Computed values

## Sr2CuGaO3S [P4/nmm]
HSE06 results
lattice constant a: 3.867 Å
c lattice constant: 15.79 Å
D_calc: 5.466 g/cc
average nearest-neighbour interatomic distance: 2.187 Å
d_min(O–first shell): 1.874 Å
longest O–neighbour distance in the first coordination sphere: 1.969 Å
experiment: a = 3.864 Å (powder XRD)

## Zr4S5Se2Te [P3m1], at 8 GPa
r²SCAN+D3(BJ) results
lattice constant a: 3.535 Å
c lattice constant: 23.21 Å
D_calc: 5.360 g/cc
average nearest-neighbour interatomic distance: 2.590 Å
d_min(Se–first shell): 2.641 Å
longest Se–neighbour distance in the first coordination sphere: 2.645 Å

## C6H18BGaO [P21/c], at 0.5 gigapascals
HSE06+D3 results
lattice constant a: 10.96 Å
lattice parameter b: 7.494 Å
c lattice constant: 12.04 Å
D_calc: 1.401 g/cc
average nearest-neighbour interatomic distance: 1.154 Å
d_min(O–first shell): 1.448 Å
experiment: C6H18BGaO (P21/c): a = 11.531, b = 7.647, c = 12.552 Å (single crystal, 190 K, single-crystal X-ray diffraction, on the paper's own axes)

## Hf3NbC2Si2 [P3m1]
r²SCAN results
lattice constant a: 3.246 Å
c lattice constant: 13.14 Å
D_calc: 9.814 g/cc
average nearest-neighbour interatomic distance: 2.376 Å
d_min(Si–first shell): 2.693 Å
longest Si–neighbour distance in the first coordination sphere: 2.786 Å

## PbWS2Se2 [P-3m1]
r²SCAN+rVV10 results
lattice constant a: 3.596 Å
c lattice constant: 12.06 Å
D_calc: 7.536 g/cc
average nearest-neighbour interatomic distance: 2.610 Å

## ScTiN (scandium titanium nitride) [P-6m2], at 10 gigapascals
r²SCAN results
lattice constant a: 3.007 Å
c lattice constant: 10.03 Å
D_calc: 4.519 g/cc
average nearest-neighbour interatomic distance: 2.277 Å
d_avg (Ti site to first-shell neighbours): 2.738 Å

## WTiCrC3 (tungsten titanium chromium carbide) [P3m1]
GGA-PBEsol results
lattice constant a: 2.860 Å
c lattice constant: 8.141 Å
D_calc: 9.204 g/cc
average nearest-neighbour interatomic distance: 2.102 Å

## Mg2Ge5ZnO8 [P4mm], at 2 gigapascals
r²SCAN+rVV10 results
lattice constant a: 3.710 Å
c lattice constant: 15.07 Å
D_calc: 4.844 g/cc
average nearest-neighbour interatomic distance: 2.015 Å
d_min(O–first shell): 1.894 Å
longest O–neighbour distance in the first coordination sphere: 2.115 Å

## Al3B3N4P2 [P3m1]
r²SCAN+rVV10 results
lattice constant a: 2.901 Å
c lattice constant: 17.39 Å
D_calc: 3.032 g/cc
average nearest-neighbour interatomic distance: 1.732 Å

## C12H4I4O2S4 [P-1]
r²SCAN+D3(BJ) results
lattice constant a: 6.899 Å
lattice parameter b: 7.519 Å
c lattice constant: 9.765 Å
D_calc: 3.091 g/cc
average nearest-neighbour interatomic distance: 1.426 Å
d_min(H–first shell): 1.080 Å
experiment: a = 7.1, b = 7.729, c = 9.751 Å (single crystal, 300 K, synchrotron single-crystal X-ray diffraction, on the paper's own axes)

## Y3CoGaS7 (yttrium cobalt gallium sulfide) [P63], magnetic moments reversed on every other (0001) plane
r²SCAN results
lattice constant a: 9.532 Å
c lattice constant: 6.158 Å
D_calc: 4.248 g/cc
average nearest-neighbour interatomic distance: 2.412 Å
experiment: Y3CoGaS7 (P63): a = 9.547 Å (powder XRD)

## Mg2NiAl [P63/mmc], -0.75% uniaxial strain along [1-100]
r²SCAN results
lattice constant a: 4.224 Å
c lattice constant: 8.535 Å
D_calc: 3.363 g/cc
average nearest-neighbour interatomic distance: 2.625 Å
d_min(Ni–first shell): 2.433 Å
longest Ni–neighbour distance in the first coordination sphere: 2.452 Å

## GaAlB2P4 [P3m1]
r²SCAN results
lattice constant a: 3.511 Å
c lattice constant: 11.89 Å
D_calc: 3.170 g/cc
average nearest-neighbour interatomic distance: 2.103 Å

## Sc2InO (scandium indium oxide) [R-3m], at 1.5 gigapascals
r²SCAN results
lattice constant a: 3.268 Å
c lattice constant: 21.56 Å
D_calc: 5.512 g/cc
average nearest-neighbour interatomic distance: 2.438 Å
d_min(Sc–first shell): 2.232 Å
longest Sc–neighbour distance in the first coordination sphere: 2.232 Å

## Pt3Cu2 [R-3m], at 5 GPa
r²SCAN results
lattice constant a: 2.704 Å
c lattice constant: 32.39 Å
D_calc: 17.30 g/cc
average nearest-neighbour interatomic distance: 2.611 Å
d_min(Cu–first shell): 2.607 Å
longest Cu–neighbour distance in the first coordination sphere: 2.704 Å

## Cd5SeTe4 [I-4]
r²SCAN results
lattice constant a: 10.23 Å
c lattice constant: 6.472 Å
D_calc: 5.642 g/cc
average nearest-neighbour interatomic distance: 2.754 Å
d_min(Cd–first shell): 2.678 Å
longest Cd–neighbour distance in the first coordination sphere: 2.842 Å

## Ag12CuIn3 intermetallic [P4/mmm], ε_[110] = -1.2%, uniaxial
r²SCAN results
lattice constant a: 4.128 Å
c lattice constant: 16.60 Å
D_calc: 9.994 g/cc
average nearest-neighbour interatomic distance: 2.865 Å
d_min(Cu–first shell): 2.806 Å
longest Cu–neighbour distance in the first coordination sphere: 2.937 Å

## BaSr2Ti3O9 [P4/mmm]
r²SCAN results
lattice constant a: 3.942 Å
c lattice constant: 11.82 Å
D_calc: 5.424 g/cc
average nearest-neighbour interatomic distance: 2.124 Å
d_min(Sr–first shell): 2.751 Å
longest Sr–neighbour distance in the first coordination sphere: 2.787 Å

## TiTaRe3 [Fmm2]
r²SCAN results
lattice constant a: 3.125 Å
lattice parameter b: 4.520 Å
c lattice constant: 21.89 Å
D_calc: 16.91 g/cc
average nearest-neighbour interatomic distance: 2.672 Å
d_min(Ta–first shell): 2.726 Å

## C7H8O2S [P-1]
HSE06+D3 results
lattice constant a: 7.530 Å
lattice parameter b: 7.729 Å
c lattice constant: 7.891 Å
D_calc: 1.462 g/cc
average nearest-neighbour interatomic distance: 1.181 Å

## Cr2Nb2C3 [C2/m]
r²SCAN results
lattice constant a: 10.38 Å
lattice parameter b: 3.034 Å
c lattice constant: 5.174 Å
D_calc: 7.049 g/cc
average nearest-neighbour interatomic distance: 2.021 Å
conventional unit cell angle β: 109.6 degrees

## Ge4Sb2S7 [R-3m]
r²SCAN+rVV10 results
lattice constant a: 3.833 Å
c lattice constant: 65.23 Å
D_calc: 4.553 g/cc
average nearest-neighbour interatomic distance: 2.671 Å
d_min(Ge–first shell): 2.676 Å
longest Ge–neighbour distance in the first coordination sphere: 2.712 Å

## La2NiZn3 intermetallic [Pmm2]
GGA-PBEsol results
lattice constant a: 3.731 Å
lattice parameter b: 4.421 Å
c lattice constant: 7.623 Å
D_calc: 7.035 g/cc
average nearest-neighbour interatomic distance: 2.698 Å

## Ba3Ti2MnO9 (barium titanium manganese oxide) [P63/mmc]
PBE+U results
lattice constant a: 5.734 Å
c lattice constant: 13.95 Å
experiment: a = 5.74, c = 14.1 Å (hexagonal BaTiO3 type)